At the HSE06 level, Zr<sub>2</sub>TiO<sub>6</sub> [P4<sub>2</sub>/mnm, #136] shows a HSE06 BTE lattice thermal conductivity κ<sub>L</sub> in the best-conducting direction at room temperature of 4.56 W/(m·K).
At the HSE06 level, AgGaTe<sub>2</sub> [I-42d, #122] (temperature: 300) shows a lattice thermal conductivity along the c axis at room temperature (BTE, HSE06) of 2.09 W/(m·K). In the lab, it shows a thermal conductivity of 1 W/(m K) (chalcopyrite, 300 K).
At the r2SCAN+rVV10 level, ZnAl<sub>2</sub>Se<sub>2</sub>S<sub>2</sub> [C2, #5] shows a V/N of 22 Å3/atom.
At the r2SCAN level, V2Fe3Si [I41/amd] shows an ω<sub>p</sub>,mid/ω<sub>p</sub>,max (principal values) of 1, a solar absorption efficiency of a flat surface of 41 %, a light transmittance τ<sub>v</sub> of a layer of thickness 200 nm under daylight illumination of 0.00 %, a plasmonic quality factor −ε<sub>1</sub>/ε<sub>2</sub> at 555 nm of 0.00, a reflectance at 555 nm of 55 % and a 555 nm reflectivity contrast between light polarizations of 0 points.
At the r2SCAN level, V<sub>5</sub>Ge<sub>2</sub>B [I4/mcm, #140] shows a shear elastic modulus of 124 GPa and an E of 309 GPa.
At the DD-r2SCANH with spin-orbit coupling level, ordered In<sub>0.75</sub>Al<sub>0.25</sub>As [P-43m, #215] shows an E<sub>g</sub>^dir − E<sub>g</sub> (DD-r2SCANH) of 0.00 eV.
At the Boltzmann equation in r2SCAN level, PdGeS [Pca2<sub>1</sub>, #29] shows a coherence fraction κ<sub>C</sub>/(κ<sub>P</sub> + κ<sub>C</sub>) at room temperature from r2SCAN BTE calculations of 0.41 %, a lattice thermal conductivity anisotropy ratio κ<sub>max</sub>/κ<sub>min</sub> at room temperature (BTE, r2SCAN) of 1.32, a lattice thermal conductivity along the least conductive direction at room temperature (BTE, r2SCAN) of 14.74 W/(m·K), a mean relative spectral width of the phonon modes at room temperature from Boltzmann transport theory at the r²SCAN level of 0.43 % and a r2SCAN direction-averaged lattice thermal conductivity κ<sub>L</sub> at room temperature of 17.37 W/(m·K).
According to r2SCAN, Ni3Sn-type MoRh<sub>3</sub> has a V/N of 14 Å3/atom. In experiments on it, the volume is 14.02 Å³/atom (diffraction).
According to Boltzmann equation in r2SCAN+U, Lu2MnTiO6 [P21/c] (remark: without scattering by spins) has a lattice thermal conductivity anisotropy κ<sub>max</sub>/κ<sub>min</sub> at room temperature (r2SCAN+U) of 1.2, a lattice thermal conductivity κ<sub>l</sub> along the lowest-conductivity direction, calculated with r²SCAN+U at room temperature of 2.06 W/(m·K) and an average lattice thermal conductivity at room temperature from the Boltzmann transport equation with r2SCAN+U of 2.27 W/(m·K).
At the HSE06 level, YAlN2 [Pmc21] shows a calculated VBM–CBM gap of 2.7 eV.
According to r2SCAN, Sc<sub>2</sub>CoGeSi [C2/m, #12] has a calculated VBM–CBM gap of 0.0 eV.
At the r2SCAN level, Nd2MnGa6 [Fm-3m] shows a ρ of 7.23 g/cc, an energy relative to the most stable decomposition products of -11 meV atom⁻¹ and a density of states at the Fermi level of 0.26 per eV per atom.
At the r2SCAN level, Cu<sub>2</sub>HgIn<sub>2</sub>S<sub>5</sub> [C2, #5] shows a formation energy of -0.5 eV atom⁻¹.
At the Ziman's formula (on r2SCAN's electron-phonon coupling, with PBEsol's spin-orbit correction) level, rock-salt LaTe [Fm-3m] shows a phonon-limited TCR at room temperature (r2SCAN, including any SOC correction) of 0.341 % per K.
According to r2SCAN, Zr<sub>3</sub>B<sub>4</sub> [Immm, #71] has a v<sub>F</sub> (rms) of 4.59 10⁵ m/s, an intraband plasma frequency for a-axis polarisation of 5.47 eV, a ħω_p,b of 3.86 eV and an ω<sub>p</sub>,c of 3.20 eV.
According to r2SCAN, Sc<sub>6</sub>SbO<sub>12</sub> [R-3, #148] has a formation energy of -3.3 eV atom⁻¹.
According to HSE06, FeAl<sub>3</sub> [P4<sub>2</sub>/mnm, #136] has a 300 K lattice thermal conductivity (LTC) along a from the Peierls–Boltzmann equation using HSE06 of 11.06 W/(m·K), a b-axis lattice thermal conductivity at room temperature (HSE06, phonon BTE) of 11.06 W/(m·K), a lattice thermal conductivity along the c axis at room temperature (BTE, HSE06) of 8.92 W/(m·K), a phonon mean free path at which the normalized cumulative κ<sub>L</sub> reaches 0.5 (BTE with HSE06, T = 300 K) of 51.4 nm, a mean phonon thermal conductivity κ<sub>ph</sub> at room temperature for isotopically pure material (Boltzmann transport, HSE06) of 10.37 W/(m·K) and a proportion of heat-carrying phonon scattering due to 4-phonon interactions at room temperature (Peierls-Boltzmann equation, HSE06 hybrid functional) of 3.3 %. In the lab, FeAl3 (C2/m) shows a thermal conductivity of 7.95 W/(m K) (thin reaction layer between steel and cast Al).
At the r2SCAN+rVV10 level, Ba<sub>4</sub>VN<sub>4</sub> [P-1, #2] shows a calculated VBM–CBM gap of 0.2 eV.
At the AMSET without the carriers' screening of phonons (r2SCAN's bands fitted to HSE06's, without spin-orbit coupling) level, Bi<sub>2</sub>TeS<sub>2</sub> [R-3m, #166] (temperature: 600, bands: hse06, carriers: electrons, doping: 19) shows a polar optical phonon scattering rate of electrons in the pure crystal at 600 K of 121.0 per ps and a Seebeck coefficient calculated with AMSET at 600 K and an electron concentration of 10¹⁹ cm⁻³ of -379 μV/K.
At the r2SCAN level, the (101) surface plane of ZrCoSi [Pnma, #62] shows a workfunction of 3.4 eV.
At the r2SCAN+rVV10, from the optical spectrum level, Pd<sub>3</sub>Ge<sub>2</sub> [Cmcm, #63] shows a free-carrier plasma frequency ω<sub>p</sub> of 5.44 eV.
At the r2SCAN level, the (120) surface plane of MgSnN<sub>2</sub> [Pna2<sub>1</sub>, #33] shows a surface energy per unit area of 1.8 J/m2.
According to r2SCAN, half-Heusler YPdSb [F-43m] has a shear elastic modulus of 48 GPa and an E of 123 GPa.
According to r2SCAN, AgAuS<sub>2</sub> [C2/m, #12] has a calculated VBM–CBM gap of 0.1 eV.